Simulation summary

## rock-salt SnTe (Fm-3m)
PET-MAD (a learned potential that was trained on r²SCAN), at its own relaxed structure and not DFT's results
ΔHf: -0.3 eV per atom
measured: formation enthalpy = -59.4 kJ/mol

## ZrSnS3 (#62)
HSE results
remark: the highest polar mode's
ωTO(Γ): 340 cm^-1

## orthorhombic aluminum tungstate
GGA-PBEsol results
ΔHf: -2.4 eV per atom

## Ba2GdInSe5 (Cmc21)
r²SCAN+D3 results
average volume per atom: 30 A^3/atom
measured: volume = 29.57 Å³/atom (153 K, diffraction)

## Tl2Ba2CaCu2O8 (I4/mmm)
HSE06+D3 results
m_spin(Cu): 0.65 μ_B

## AlVTe2O8 (#14)
r²SCAN+D3 results
ΔHf: -2.0 eV per atom

## vanadyl molybdate (#85)
rVV10 results
average volume per atom: 14 A^3/atom
measured: volume = 13.30 Å³/atom (diffraction)

## brucite Mg(OH)2 (P-3m1)
MS2 results
polycrystalline shear modulus G: 40.4 GPa
Young's modulus of a randomly oriented polycrystal: 96.2 GPa
aggregate Poisson's ratio: 0.190
stiffness matrix element C11: 169 GPa
stiffness matrix element C12: 48.2 GPa
stiffness matrix element C13: 12.2 GPa
measured: shear modulus = 33.4 GPa (Brillouin elastic constants), C11 = 156.7 GPa (brucite, trigonal, single crystal, 300 K, Brillouin scattering), C12 = 44.4 GPa (brucite (CdI2-type, trigonal), single crystal, 300 K, Brillouin spectroscopy), C13 = 12 GPa (brucite, trigonal, single crystal, 300 K, Brillouin scattering)

## Heusler Mn2VGa
MS2 results
unit cell dimension a: 5.782 Å
measured: a = 5.905 Å (polycrystal, X-ray diffraction)

## phosphorus pentaselenide (#14)
rVV10 results
theoretical band gap: 0.9 eV

## NaB3O5 (P21/c)
r²SCAN0 results
theoretical minimum direct band gap: 8.23 eV

## zinc-blende BeS (F-43m)
rVV10 results
unit cell dimension a: 4.887 Å
measured: a = 4.86 Å (sphalerite, powder)

## B2 TmCd
vdW-DF-cx results
polycrystalline shear modulus G: 30.8 GPa
Young's modulus of a randomly oriented polycrystal: 80.5 GPa
aggregate Poisson's ratio: 0.306
stiffness matrix element C11: 88.6 GPa
stiffness matrix element C12: 59.3 GPa
stiffness matrix element C13: 59.3 GPa

## rutile tin dioxide
BEEF-vdW results
longitudinal acoustic velocity (vL): 6.49 km/s
transverse sound velocity vt: 3.57 km/s
θD: 495 K
measured: longitudinal speed of sound = 7.062 km/s (rutile, 298 K, Hill average from single-crystal constants, ultrasonic pulse), transverse speed of sound = 3.75 km/s (rutile, polycrystal), Debye temperature = 570 K

## Ni2MnIn (#225)
r²SCANh results
net magnetization: 1.5 Bohr magnetons per atom
measured: saturation moment per atom = 1.143 μB (low-temperature magnetization)

## CuSe3Br (#53)
LAK results
unit cell dimension a: 14.606 Å
lattice parameter b: 5.007 Å
lattice parameter c: 7.633 Å
measured: a = 14.363, b = 4.488, c = 7.696 Å (diffraction, on the paper's own axes)

## Li2In2SiSe6 (Cc), on the r2SCAN+rVV10 structure
G0W0 from r²SCAN results
theoretical minimum direct band gap: 3.01 eV
measured: band gap = 2.54 eV (powder)

## tetragonal bismuth oxide iodide (#129)
RPBE results
remark: it relaxed far from the starting structure; the highest of several in any direction
νLO(Γ): 452 cm^-1

## calcium gallate (#33)
revPBE+D3 results
theoretical minimum direct band gap: 3.15 eV

## CsTmZnTe3 (Cmcm)
r²SCANh results
remark: 4f levels left out
theoretical minimum direct band gap: 2.28 eV

## KYbSiS4 (#4)
vdW-DF-cx results
net magnetization: 0.1 Bohr magnetons per atom

## Cu2CdSiS4 (#31)
GGA-PBE results
average volume per atom: 20 A^3/atom
measured: volume = 19.24 Å³/atom (diffraction)

## CsSbS2 (#14)
HSE06+D3 results
unit cell dimension a: 7.339 Å
lattice parameter b: 9.723 Å
lattice parameter c: 7.058 Å
β: 102.82 degrees
measured: a = 7.715, c = 7.059 Å (structure determination, on the paper's own axes)

## A15 Nb3Pb (#223)
LAK results
net magnetization: 0.1 Bohr magnetons per atom